r²SCANh run on Mg3Sb2 [P-3m1] finished: calculated min. direct gap = 2.194 eV
GW (G0W0@PBE) run on CaF2 [Fm-3m], +1% biaxial strain in the (001) plane finished: calculated min. direct gap = 10.73 eV; vs experiment: unstrained CaF2 (Fm-3m): smallest direct gap 12.1 eV (far-UV reflectance)
PBE0@PBE run on Hf3Ge3N8 [R3, no. 146] finished: calculated min. direct gap = 4.258 eV
LAK run on ZnMgCl4 [P-4m2, no. 115] finished: calculated min. direct gap = 5.038 eV
LAK run on Ga2NP [Cm], +1.5% uniaxial strain along [001], other dimensions held finished: calculated min. direct gap = 0.381 eV
MS2 run on α-cristobalite-like carbon dioxide, at a pressure of 4 GPa finished: calculated min. direct gap = 7.745 eV
HSE06@PBE run on monoclinic tungsten trioxide [P2_1/c, no. 14], at a pressure of 2 GPa finished: calculated min. direct gap = 3.139 eV; vs experiment: WO3 (P21/c) at ambient pressure: smallest direct gap 3.5 eV (direct optical gap, photoelectrochemical)
PBE0@PBE run on Na2In2S3 [C2/m], -0.8% biaxial strain in the (010) plane finished: calculated min. direct gap = 2.780 eV
DFT (LDA) run on GaB3N2P2 [P3m1, no. 156] finished: calculated min. direct gap = 0.618 eV
DFT (LDA) run on NbNaO2S [P4/mmm, no. 123], at a pressure of 10 GPa finished: calculated min. direct gap = 0.861 eV
r²SCAN+D3(BJ) run on In4Ba5S7Te4 [Imm2, no. 44], +2% equibiaxial strain in (001) finished: calculated min. direct gap = 1.474 eV; vs experiment: unstrained In4Ba5S7Te4 (Imm2): band gap 2.13 eV (optical absorption edge)
DFT (LDA) run on AlInZnO4 [Imma, no. 74] finished: calculated min. direct gap = 2.133 eV
PBE0 run on Ge2BiSbTe5 [R3m] (remark: doubtful: the step to a band edge, which was taken from another method's bands, may not hold here) finished: calculated min. direct gap = 0.665 eV
HSE06@PBE run on AlBN2 [P3m1, no. 156] finished: calculated min. direct gap = 6.270 eV
HSE06@PBE run on germanium carbide [P3m1, no. 156], ε_biax = -4.5% in the (0001) plane, all other strains zero finished: calculated min. direct gap = 4.315 eV
GW (G0W0@PBE) run on LiNaSiH6 [F-43m, no. 216], under uniaxial strain of +1% in the [111] direction, other dimensions fixed finished: calculated min. direct gap = 4.199 eV
DFT (LDA) run on Bi3SbTe6, freestanding sheet, in-plane strain: +0.8%, biaxial finished: calculated min. direct gap = 1.063 eV
DFT-PBE run on BAl3As4 [Amm2], +3% biaxial strain in the (100) plane (remark: doubtful: the gap is so narrow that the bands may be crossed or inverted) finished: calculated min. direct gap = 0.145 eV
hybrid DFT (HSE06) run on Si5Ge3 [P-43m], at 2 GPa finished: calculated min. direct gap = 1.017 eV
SCAN run on BiInSc2O6 [Cm, no. 8] finished: calculated min. direct gap = 3.011 eV
DFT (LDA) run on Zn2Cd3S3Se2 [R3m, no. 160] finished: calculated min. direct gap = 1.119 eV
PBE0@PBE run on Zr2LaKO6 [I-42m, no. 121] finished: calculated min. direct gap = 6.441 eV
DFT-PBE run on ilmenite lithium niobate finished: calculated min. direct gap = 3.983 eV; vs experiment: LiNbO3 (R3c): smallest direct gap 4.12 eV (optical absorption)
PBEsol0 run on Al2AsSb [P-4m2, no. 115], +3% equibiaxial strain in (001) finished: calculated min. direct gap = 1.771 eV